Calculated properties

Compound; Space group; Case; Functional; Remark; Result; measured
cubic HfPtSi; F-43m; under uniaxial strain of +3% in the [001] direction; PBE; -; "density 11.62 g/cm³; mean distance to the nearest neighbour 2.653 Å; shortest distance from Si to its first shell of neighbours 2.653 Å; longest distance from Si to its first shell of neighbours 2.653 Å; mean transverse strain -1.069 %"; -
monoclinic ordered In0.25Sc0.375Al0.375N; Pm; -; PBE; -; "density 4.356 g/cm³; mean distance to the nearest neighbour 1.990 Å; lattice constant a 5.993 Å; lattice constant b 3.379 Å; lattice constant c 10.49 Å; β of the conventional cell 90.25 °"; -
orthorhombic LMP (LiMnPO4); Pnma; -; PBEsol; not the ground state; "density 3.496 g/cm³; mean distance to the nearest neighbour 1.709 Å; lattice constant a 10.39 Å; lattice constant b 6.078 Å; lattice constant c 4.720 Å; mean distance from the Mn site to its 6 nearest neighbours 2.181 Å"; density 3.34 g/cm³ (lithiophilite, specific gravity), a = 10.46, b = 6.1, c = 4.744 Å (diffraction, on the paper's own axes)
Ti3C2Al; P63/mmc; -; r2SCAN; -; "density 4.244 g/cm³; mean distance to the nearest neighbour 2.232 Å; lattice constant a 3.072 Å; lattice constant c 18.63 Å; mean distance from the Al site to its 6 nearest neighbours 2.892 Å"; density 4.21 g/cm³, a = 3.079, c = 18.589 Å (polycrystal, Rietveld refinement)
Cs6FeZnCl10; I-42m; -; PBEsol; -; "density 3.534 g/cm³; mean distance to the nearest neighbour 2.784 Å; lattice constant a 9.127 Å; lattice constant c 14.36 Å; mean distance from the Fe site to its 4 nearest neighbours 2.258 Å"; -
monoclinic ordered Sc0.25In0.5Al0.25N; Cm; -; PBE; -; "density 5.220 g/cm³; mean distance to the nearest neighbour 2.020 Å; lattice constant a 12.56 Å; lattice constant b 3.451 Å; lattice constant c 5.959 Å; β of the conventional cell 118.3 °"; -
orthorhombic ordered Ta0.5Nb0.5N; Imm2; -; PBE; -; "density 11.46 g/cm³; mean distance to the nearest neighbour 2.235 Å"; -
cubic barium tin oxide; Pm-3m; -; PBE; -; "density 6.871 g/cm³; mean distance to the nearest neighbour 2.268 Å; lattice constant a 4.188 Å; mean distance from the Ba site to its 8 nearest neighbours 2.962 Å"; density 7.24 g/cm³, a = 4.1 Å (perovskite)
Ti2S2SeTe; P3m1; -; PBE+D3(BJ); -; "density 4.919 g/cm³; mean distance to the nearest neighbour 2.513 Å; lattice constant a 3.413 Å; lattice constant c 24.52 Å; mean distance from the Ti site to its 6 nearest neighbours 2.550 Å"; -
rhombohedral TlSbO3; R-3; -; r2SCAN; -; "density 8.520 g/cm³; mean distance to the nearest neighbour 2.106 Å; lattice constant a 5.998 Å; lattice constant c 14.04 Å; mean distance from the Tl site to its 6 nearest neighbours 2.321 Å"; -
AgNbO3; R3c; -; PBE; -; "density 6.564 g/cm³; mean distance to the nearest neighbour 2.005 Å; lattice constant a 5.576 Å; lattice constant c 14.03 Å; mean distance from the Ag site to its 6 nearest neighbours 2.590 Å"; AgNbO3 (phase not stated): density 6.8 g/cm³ (theoretical (X-ray) density)
tetragonal ordered Hf0.5Zr0.5O2; I-4m2; -; PBEsol; -; "density 6.575 g/cm³; mean distance to the nearest neighbour 2.061 Å; lattice constant a 3.994 Å; lattice constant c 10.56 Å; mean distance from the Zr site to its 6 nearest neighbours 2.088 Å"; -
trigonal In2Ga3AlSb6; P3m1; -; PBEsol; -; "density 5.387 g/cm³; mean distance to the nearest neighbour 2.687 Å; lattice constant a 4.416 Å; lattice constant c 21.84 Å; mean distance from the Sb site to its 4 nearest neighbours 2.714 Å"; -
tetragonal Cu3Co3Ni4; P4mm; -; PBE; -; "density 8.944 g/cm³; mean distance to the nearest neighbour 2.479 Å; lattice constant a 2.511 Å; lattice constant c 17.73 Å; mean distance from the Cu site to its 12 nearest neighbours 2.532 Å"; -
La2FeAlO6; R-3; -; PBEsol; -; "density 6.651 g/cm³; mean distance to the nearest neighbour 2.013 Å; lattice constant a 5.472 Å; lattice constant c 13.19 Å; mean distance from the Fe site to its 6 nearest neighbours 2.003 Å"; -
trigonal NbWS2Se2; P3m1; -; rev-vdW-DF2; -; "density 6.946 g/cm³; mean distance to the nearest neighbour 2.500 Å; lattice constant a 3.311 Å; lattice constant c 25.12 Å; mean distance from the W site to its 6 nearest neighbours 2.521 Å"; -
trigonal ordered In0.25Al0.75P0.5As0.5; P3m1; -; PBEsol; -; "density 3.704 g/cm³; mean distance to the nearest neighbour 2.437 Å; lattice constant a 3.999 Å; lattice constant c 13.19 Å; mean distance from the In site to its 4 nearest neighbours 2.547 Å"; -
trigonal B2NP; P-3m1; -; rev-vdW-DF2; -; "density 3.533 g/cm³; mean distance to the nearest neighbour 1.929 Å; lattice constant a 2.639 Å; lattice constant c 5.190 Å; mean distance from the B site to its 3 nearest neighbours 1.848 Å"; -
Ga3PSb2; I-4m2; -; PBE; -; "density 5.006 g/cm³; mean distance to the nearest neighbour 2.563 Å; lattice constant a 4.232 Å; lattice constant c 17.92 Å; mean distance from the Ga site to its 4 nearest neighbours 2.592 Å"; -
hexagonal Cr2SbBi; P-6m2; -; PBE; -; "density 8.269 g/cm³; mean distance to the nearest neighbour 2.788 Å; lattice constant a 4.090 Å; lattice constant c 6.025 Å; mean distance from the Cr site to its 8 nearest neighbours 2.854 Å"; -
trigonal Co3Ni4Si4; P3m1; -; PBEsol; -; "density 7.174 g/cm³; mean distance to the nearest neighbour 2.280 Å; lattice constant a 3.815 Å; lattice constant c 9.623 Å; mean distance from the Si site to its first shell of neighbours 2.428 Å"; -
cubic LuFe2; Fd-3m; -; PBEsol; -; "density 10.97 g/cm³; mean distance to the nearest neighbour 2.628 Å; lattice constant a 7.029 Å; mean distance from the Lu site to its 16 nearest neighbours 2.946 Å"; a = 7.217 Å
rhombohedral ordered LiTa0.5Nb0.5O3; R3; R3 ordered phase, 12% dissimilar pairs; PBE; -; "density 5.098 g/cm³; mean distance to the nearest neighbour 1.871 Å; lattice constant a 5.306 Å; lattice constant c 30.76 Å"; -
trigonal CoTi; P-3m1; -; PBEsol; -; "density 6.678 g/cm³; mean distance to the nearest neighbour 2.528 Å; lattice constant a 2.682 Å; lattice constant c 12.79 Å; mean distance from the Ti site to its 12 nearest neighbours 2.735 Å"; -